With LDA, we obtain for monoclinic Si3 Sn5 in Cm a calculated E_gap (HOMO-LUMO) of 0.000 eV. Calculations on Sn3Ge9Si4 in P3m1 with PBE+D3(BJ) yield a heat of formation of 0.10 eV per atom. With PET-OMat-S (machine-learned potential), we obtain for tetragonal S2 Ti1 Zr1 in P4mm a heat of formation of -1.37 eV per atom. With r²SCAN+D3(BJ), we obtain for Sb_Te (site 1 of 4) in triclinic Br1 Mo1 Te4 in P-1 (1 in 16) a cell parameter a of 6.893 Å, a length of lattice vector b of 7.744 Å, a lattice parameter c of 7.904 Å, a mean dopant-site bond length (CN = 4) of 2.831 Å and a relative change in volume per atom of -0.914 %. With LDA, we obtain for rhombohedral Li1 Nb1 S3 in R-3 an average electron effective mass of 0.81 m_e. With r²SCAN, we obtain for the (010) surface of Ti2HfCN2 in Immm (6.6 Å film) a nearest-neighbor distance averaged over all atoms of 2.131 Å, a geometric slab thickness excluding atomic radii of 4.517 Å and a min. internuclear distance of 2.056 Å. With PBE+D3(BJ), we obtain for PbO-type FeTe a DOS within ~0.2 eV of E_F of 0.627 states/eV per atom, a ⟨v_F⟩ of 3.303 10⁵ m/s, a spin polarisation near the Fermi level of 21.05 % and a maximum local spin moment of 2.001 μ_B. When it is measured, the ordered moment is 2.3 μB (for Fe, approximate). With GGA-PBE, we obtain for W_Si (q = 0) (next to 2 Nb, 5 Si and 3 W) in monoclinic Nb1 Si4 W1 in C2/m (36-atom cell) a DOS within ~0.4 eV of E_F of 0.276 states/eV per atom. Calculations on rhombohedral Ca2 N1(11-20) surface in R-3m (5.3 Å film) with GGA-PBEsol yield a DOS within ~0.2 eV of E_F of 0.629 states/eV per atom. Calculations on phenacite-type Ge3N4(0001) surface (7.8 Å film) with HSE06@PBE yield an electron affinity χ of 4.92 eV. With LDA, we obtain for rhombohedral B4 Mo1 W1 in R3m a cell parameter a of 2.978 Å and a lattice parameter c of 20.71 Å. Calculations on YScGaN3 in P3m1 with GGA-PBE yield a calculated largest E_g near the Fermi energy of 0.847 eV and a calculated E_gap (HOMO-LUMO) of 0.847 eV. With HSE, we obtain for Eu_In in tetragonal Ga1 In1 N2 in P-4m2 (under -0.5% of biaxial strain in the (001) plane (on the ordered crystal's own axes), 25% Eu) a calculated largest E_g near the Fermi energy of 1.351 eV, a calculated E_gap (HOMO-LUMO) of 1.351 eV, a M_tot per cell of 6 μ_B and a maximum local spin moment of 5.857 μ_B. In the lab, In0.5Ga0.5N (alloy, wurtzite, P63mc) shows a band gap of 1.75 eV (film, 295 K, optical absorption). With GGA-PBE, we obtain for Sr_Na in monoclinic NaOH (1 in 16) (remark: doubtful) a M_tot per cell of 0.092 μ_B and a maximum local spin moment of 0.002 μ_B. With vdW-DF-cx, we obtain for V_W (q = 0) in tetragonal B1 W2 in I4/mcm (24-atom cell, W-rich) (remark: doubtful: it includes the strain energy of another functional's geometry) a formation energy E_f of 2.80 eV. With HSE, we obtain for wurtzite CuI a calculated E_g^dir of 2.599 eV. Experimentally, CuI (F-43m) has a band gap of 2.95 eV (298 K).